Computed values

- Cd3Zn3SSe5 (space group P3m1): MACE-MPA-0+D3(BJ) (machine-learned potential) E_form -0.64 eV atom⁻¹
- CdZnGa4O8 (space group F-43m), on the lattice of CdZnAl4O8: WC theoretical Eg^dir 2.431 eV
- Li2PtGa (space group F-43m): DFT (PBE) lattice parameter a 6.089 Å, density 8.198 g/cm^3, average nearest-neighbour interatomic distance 2.637 Å; vs experimental value: a = 6.069 Å (diffraction)
- monoclinic BaSrIn2O5 (space group Cc, #9), +1% axial strain in the [100] direction: SevenNet-0 (machine-learned potential) atomic volume 17.0 Å³ per atom
- Ti7IrSi8 (space group Pm): DFT (PBEsol) density 5.450 g/cm^3, average nearest-neighbour interatomic distance 2.464 Å, lattice parameter a 6.314 Å, lattice constant b 3.694 Å, unit-cell parameter c 9.824 Å, lattice angle β of the conventional cell 90.75 °
- cubic Nb6Mn8Ni8Si7 (space group Fm-3m, #225): DFT (PBE) E_form -0.47 eV atom⁻¹
- orthorhombic TiV2NbO8 (space group Pmmm, #47), P = 10 GPa: AM05+U electronic density of states near the Fermi level (within about 0.4 eV) 0.199 states/eV per atom, spin polarization around the Fermi energy 73.85 %, maximum local spin moment 1.356 Bohr magnetons
- trigonal CdGeNAs (space group P3m1, #156), P = 3 GPa: DFT (PBE) lattice parameter a 3.751 Å, unit-cell parameter c 6.339 Å, density 5.890 g/cm^3, average nearest-neighbour interatomic distance 2.096 Å, minimum first-shell distance around Cd 2.258 Å, distance from Cd to its farthest first-shell neighbor 2.258 Å
- hexagonal InScO3 (space group P6_3/mmc, #194), using the InGaO3 cell parameters: DFT (PBEsol) (remark: without LO-TO splitting) highest phonon wavenumber at q = 0 (without LO–TO splitting) 738 1/cm
- orthorhombic MnRh2NiAl4 (space group Cmmm, #65): DFT (PBEsol) E_form -0.74 eV atom⁻¹
- SnBiSbTe4, 2D slab: DFT (PBE) theoretical Eg^dir 0.828 eV
- HfSi2 (space group P6/mmm): DFT (PBEsol) electronic density of states near the Fermi level (within about 0.2 eV) 0.529 states/eV per atom, average Fermi velocity 7.514 10⁵ m/s, energy relative to the Cmcm phase 416.0 meV atom⁻¹
- ReAu2Cl6 (space group R-3): DFT-LDA (remark: not the ground state) magnetization M 0.09 μ_B/atom
- rhombohedral LiMoN2 (space group R-3m, #166): PET-OMAD-S (machine-learned potential) atomic volume 9.4 Å³ per atom
- trigonal Zr2Nb6C3N5 (space group P3m1, #156): DFT (PBE) lattice parameter a 3.072 Å, unit-cell parameter c 22.94 Å, density 7.492 g/cm^3, average nearest-neighbour interatomic distance 2.266 Å, minimum first-shell distance around Nb 2.238 Å, distance from Nb to its farthest first-shell neighbor 2.299 Å
- rhombohedral Mn3WO6 (space group R3, #146): DFT (PBEsol) (remark: doubtful) E_form -1.73 eV atom⁻¹
- monoclinic ScSbSeTe2 (space group P2_1/m, #11), -4.5% (001) biaxial strain: PBE+D3(BJ) theoretical band gap 0.49 eV
- PtCd2Zn (space group P4/mmm): DFT (PBEsol) electronic density of states near the Fermi level (within about 0.2 eV) 0.342 states/eV per atom, average Fermi velocity 9.690 10⁵ m/s, elastic tensor component C11 105.3 GPa, elastic tensor component C12 119.2 GPa, elastic tensor component C13 97.99 GPa, elastic tensor component C33 185.0 GPa
- Ni3Sn2Sb2 (space group C2/m): PET-OMat-S (machine-learned potential) (remark: without LO-TO splitting) highest phonon wavenumber at q = 0 (without LO–TO splitting) 229 1/cm
- rhombohedral In6AlP5As2 (space group R3m, #160), +3% (0001) biaxial strain: PET-OMat-S (machine-learned potential) ΔE vs. the undeformed cell 17.37 meV atom⁻¹, average in-plane stress (σxx + σyy)/2 (tensile > 0) 3.361 GPa
- trigonal TiWN (space group P3m1, #156), -3% axial strain in the [0001] direction: DFT (PBE) atomic volume 12.1 Å³ per atom
- tetragonal B3SbP4 (space group P-4m2, #115): MACE-MPA-0 (machine-learned potential) (remark: without LO-TO splitting) highest phonon wavenumber at q = 0 (without LO–TO splitting) 556 1/cm
- WSSe, sheet: DFT (PBEsol) (remark: doubtful) E_vac − E_VBM 5.82 eV
- orthorhombic KMgVF6 (space group Imma, #74): r2SCAN meta-GGA magnetization M 0.22 μ_B/atom